Within PET-OMat-S (machine-learned potential), tetragonal Al2InGd (space group P4/mmm) is found to have a V/N of 21.7 A^3/atom.
tetragonal SnPtSrSiGe (space group P4mm) (1/1 SL) was studied in GGA-PBEsol, where its bulk modulus B equals 87 GPa.
Ca2Rh2SiGeN2 (space group P4mm) (1 + 1 superlattice) was studied in r²SCAN, where its D_calc equals 5.359 g cm⁻³, its mean nearest-neighbor separation equals 2.030 angstrom, its cell parameter a equals 3.891 angstrom, its c-axis length equals 8.487 angstrom, its mean nearest-neighbour distance of Si equals 1.679 angstrom and its mean nearest-neighbour distance of Ge equals 1.796 angstrom.
Within rev-vdW-DF2, Hf6Ge2N (space group P-31m) is found to have a near-Fermi-level density of states (DOS, window half-width ≈ 0.4 eV) of 0.744 states/eV per atom.
orthorhombic Li2GeTe3 (space group Imm2) was studied in TM (remark: doubtful: it includes the strain energy of another functional's geometry), where its E_form equals -0.50 eV atom⁻¹.
Within GGA-PBEsol, monoclinic PtCoMg4Ba2 (space group C2/m) (2/2 SL) is found to have an E_form of -0.20 eV atom⁻¹.
cubic Ni3Mo (space group Pm-3m) was studied in rev-vdW-DF2, where its near-Fermi-level density of states (DOS, window half-width ≈ 0.4 eV) equals 1.430 states/eV per atom, its spin polarization P close to the Fermi level equals 23.73 % and its maximum spin magnetic moment on a single atom equals 0.898 μ_B.
Within PET-OMat-S (machine-learned potential), orthorhombic Cu2Ca2AsSb (space group Pmma) is found to have an E_form of -0.71 eV atom⁻¹.
Sc2InAlN4 (space group Pm) was studied in r²SCAN, where its calculated band gap equals 2.27 eV.
L10 titanium aluminide was studied in BEEF-vdW, where its near-Fermi-level density of states (DOS, window half-width ≈ 0.4 eV) equals 0.916 states/eV per atom, its G_VRH equals 70.32 GPa, its modulus of elasticity (Hill average) equals 175.3 GPa, its single-crystal elastic constant C11 equals 201.5 GPa, its single-crystal elastic constant C12 equals 58.87 GPa and its single-crystal elastic constant C13 equals 86.88 GPa. Experimentally, TiAl (γ, P4/mmm) has a shear modulus of 75.7 GPa (298 K) and a Young's modulus of 175 GPa.
Within r²SCAN, monoclinic PtNiGe4 (space group P2/m) (1/1 SL) is found to have a D_calc of 9.132 g cm⁻³, a mean nearest-neighbor separation of 2.412 angstrom, a cell parameter a of 5.708 angstrom, a b lattice parameter of 2.871 angstrom, a c-axis length of 6.039 angstrom and a lattice angle β of the conventional cell of 90.23 degrees.
Within HSE, rhombohedral MgCN2 (magnesium cyanamide) (space group R-3m) is found to have a hole conductivity effective mass (directional harmonic mean) of 1.108 m0.
Within r²SCAN, orthorhombic Ni5Cu5Mn2 (space group Pmm2) (1/1 SL) (remark: not the ground state) is found to have a D_calc of 8.697 g cm⁻³, a mean nearest-neighbor separation of 2.472 angstrom, a cell parameter a of 2.634 angstrom, a b lattice parameter of 4.092 angstrom, a c-axis length of 12.77 angstrom and an avg. distance from Cu to its 12 NNs of 2.536 angstrom.
Within MACE-MPA-0+D3(BJ) (machine-learned potential), rocksalt quicklime (space group Fm-3m) is found to have a G_VRH of 79.33 GPa, a modulus of elasticity (Hill average) of 192.8 GPa, a single-crystal elastic constant C11 of 224.4 GPa, a single-crystal elastic constant C12 of 57.16 GPa, a single-crystal elastic constant C44 of 76.61 GPa and a Poisson's ratio (Hill) of 0.215. In experiments on it, the shear modulus is 76.1 GPa (polycrystal, 298 K), the Young's modulus is 200 GPa (ceramic), the C11 is 220.5 GPa (single crystal, 300 K, resonant ultrasound spectroscopy), the C12 is 59 GPa (NaCl type, single crystal, 298 K), the C44 is 81 GPa (NaCl type, single crystal, 298 K) and the Poisson's ratio is 0.21 (300 K, isotropic average from elastic moduli).
Within revTPSS, cubic ZnNb3 (space group Pm-3n) (remark: doubtful: it includes the strain energy of another functional's geometry) is found to have an E_form of 0.00 eV atom⁻¹.
Within r²SCAN, cubic PbW3 (space group Pm-3n) is found to have a near-Fermi-level density of states (DOS, window half-width ≈ 0.4 eV) of 0.557 states/eV per atom.
Within PBEsol+SOC, monoclinic Ta2GdLaO8 (space group P2) (1/1 SL) is found to have a maximum spin magnetic moment on a single atom of 6.744 μ_B and a magnitude of the largest atomic orbital magnetic moment of 0.016 μ_B.
Within rVV10, trigonal PdTe2 (palladium ditelluride) (space group P-3m1) is found to have a bulk modulus B of 56 GPa. Experimentally, PdTe2 (P-3m1) has a bulk modulus of 102 GPa (trigonal CdI2 type, high-pressure X-ray diffraction).
Within PET-OMat-S (machine-learned potential), orthorhombic CoFe3 (space group Pmmn) is found to have a θD^el of 515.5 K.
orthorhombic Cu2KRbC4 (space group Pmmm) (2/2 SL) was studied in r²SCAN, where its photon energy at which the absorption coefficient reaches 10 μm⁻¹ equals 2.400 eV, its optical reflectivity at a wavelength of 589 nm equals 18.20 %, its real part of the complex refractive index at 589 nm equals 2.487, its absorption index k at 589 nm equals 0.056, its real part of the complex refractive index at 193 nm equals 1.503 and its absorption index k at 193 nm equals 0.450.
Within vdW-DF-C09, MgCdZnHgSe4 (space group Pmm2) (1 + 1 superlattice) is found to have an electron effective mass of 0.08 m0.
monoclinic AuCuAgI2Br2 (space group C2) (1/1 SL) was studied in GFN1-xTB (tight binding) (remark: doubtful: it relaxed to a cell whose proportions differ from the given one's by over 8%), where its V/N equals 31.9 A^3/atom.
orthorhombic IrCoW2 (space group Pmma) (2/2 SL) was studied in PET-OMat-S (machine-learned potential), where its V/N equals 14.3 A^3/atom.
Within PET-MAD-S 1.6 (machine-learned potential), InSeS (space group C2/m) is found to have a V/N of 23.8 A^3/atom.